DFT results

* ScInGa2N4 in Pm, +3% uniaxial strain along [100]: hybrid DFT (HSE06) calculated smallest direct gap 2.392 eV
* Sc2Cd3SnO8 in Cm, +2% uniaxial strain along [001]: SevenNet-0+D3(BJ) (machine-learned potential) volume 14.2 Å³/atom
* Ga$_3$AlP$_3$As in Cm, +1% biaxial strain in the (001) plane: HSE06@PBE calculated band gap 1.99 eV
* Ti$_3$Zr$_2$N$_5$ in R$\bar{3}$m: DFT-LDA volume 10.1 Å³/atom
* RuTa3O8 in Cmmm: PET-OMat-S (machine-learned potential) bulk modulus 229 GPa
* GeSi$_2$N$_4$ in Imma, +1.6% biaxial strain in the (001) plane, other dimensions held: GFN1-xTB (tight binding) lowest optical phonon at the zone centre (negative if imaginary) 92.13 cm⁻¹
* Al6P5As in P-4m2, at 1 GPa: PET-OMat-S (machine-learned potential) volume 21.0 Å³/atom
* Hg2AsBr in P3m1: PET-OMAD-S (machine-learned potential) (remark: without LO-TO splitting) highest zone-center phonon frequency 129 cm-1
* In$_2$SeS in P$\bar{6}$m2: PBE+D3(BJ) formation energy -0.53 eV/atom
* Pb$_2$SnTiO$_6$ in Fm$\bar{3}$m, at 3 GPa: hybrid DFT (HSE06) calculated band gap 4.29 eV
* Sc$_4$AlN$_5$ in R$\bar{3}$m: PET-MAD-S 1.6 (machine-learned potential) elastic constant C44 159.4 GPa, Poisson's ratio (Hill average) 0.191, longitudinal speed of sound in a polycrystal 9.964 km/s, transverse speed of sound in a polycrystal 6.160 km/s, elastic Debye temperature 919.4 K
* HgAs$_2$O$_6$ in P$\bar{3}$1m, +2.25% biaxial strain in the (0001) plane: DFT (PBEsol) (remark: doubtful) calculated band gap 0.42 eV
* CuS in P4$_2$/mmc, +3% uniaxial strain along [110]: r²SCAN+D4 volume 17.5 Å³/atom; vs experiment: unstrained CuS (P63/mmc): volume 17.04 Å³/atom (diffraction)
* YScGaN$_3$ in P3m1, -3.6% biaxial strain in the (0001) plane: DFT (PBEsol) static dielectric constant 44.8
* Ge2SbGaTe5 in P3m1, +1.6% biaxial strain in the (0001) plane: DFT-LDA calculated band gap 0.00 eV
* In$_2$GaAs$_3$ in I$\bar{4}$m2: DFT (PBEsol) (remark: doubtful) shear modulus (Hill average) 28.47 GPa, Young's modulus (Hill average) 73.63 GPa, elastic constant C11 99.50 GPa, elastic constant C12 31.65 GPa, elastic constant C13 45.86 GPa, elastic constant C33 87.57 GPa
* Ta4Si3Ge in Cmmm: PET-OMAD-S (machine-learned potential) (remark: without LO-TO splitting) highest zone-center phonon frequency 391 cm-1
* VSe$_2$, nanosheet, -1% uniaxial strain along a shortest lattice vector: DFT (PBEsol) (remark: not the ground state; doubtful) net magnetic moment 0.07 μB/atom
* HfSnSe$_4$ in P$\bar{3}$m1: GLLB-SC mean electron effective mass 0.39 m_e
* Au$_3$CuSn$_4$ in P2/m, -2.4% biaxial strain in the (010) plane: DFT (PBE) density of states within about 0.2 eV of the Fermi level 0.341 states/eV per atom, energy relative to the unstrained cell 8.545 meV/atom, mean in-plane stress, positive in tension -2.617 GPa
* MnFeNi$_2$ in Pmmm: DFT (PBEsol) (remark: not the ground state) longest distance from Fe to its first shell of neighbours 2.480 Å
* CrMnPt$_2$Cd$_2$ in Pm: DFT (PBE) net magnetic moment 0.00 μB/atom
* Pb3Sn2Se2Te3 in I4mm, at 2 GPa: DFT (r2SCAN) volume 30.5 Å³/atom
* In$_4$GaAl$_2$P$_7$ in R3m: SevenNet-0+D3(BJ) (machine-learned potential) formation energy -0.29 eV/atom
* Ca$_2$NH in P$\bar{3}$m1: DFT (PBEsol) lattice constant a 3.465 Å, lattice constant c 6.076 Å, density 2.501 g/cm³, mean distance to the nearest neighbour 2.445 Å, shortest distance from Ca to its first shell of neighbours 2.371 Å, longest distance from Ca to its first shell of neighbours 2.668 Å
* TaWCrN$_3$ in P3m1: DFT-LDA (remark: doubtful: the result may owe much to the strain of another method's geometry) net magnetic moment 0.27 μB/atom
* Pb2BiTaO6 in Pmm2: DFT-LDA calculated smallest direct gap 1.556 eV
* TiW2 in Cmmm, -1.5% biaxial strain in the (001) plane: EAM (force field) energy relative to the unstrained cell 10.41 meV/atom, mean in-plane stress, positive in tension -6.968 GPa
* Y2SiGeO7 in Cm, -2% uniaxial strain along [010]: DFT (PBEsol) (remark: doubtful) hole mass (harmonic mean over directions) 2.569 m_e
* Cd3SeTe2 in P-3m1: WC density of states within about 0.2 eV of the Fermi level 0.417 states/eV per atom
* PdNi in P4/nmm: DFT (r2SCAN) net magnetic moment 0.50 μB/atom
* Ga$_2$S$_2$Te in I4$_1$md, +3.6% biaxial strain in the (001) plane: LDA (VWN) calculated smallest direct gap 1.920 eV